InGa₃AsSb₃ (No. 160), -1.5% biaxial strain parallel to (0001); DFT-PBEsol; volume per atom 27.9 Å3/atom
ZrTe (No. 225); DFT (LDA); volume per atom 23.7 Å3/atom; vs lab value: ZrTe (P-6m2): volume 23.63 Å³/atom (diffraction)
Ti₆Cu₂RuZn₃ (No. 65); AM05; DOS within ~0.4 eV of E_F 0.893 states/eV per atom
TiMoGeC3 (P3m1); DFT-HSE06; volume per atom 12.5 Å3/atom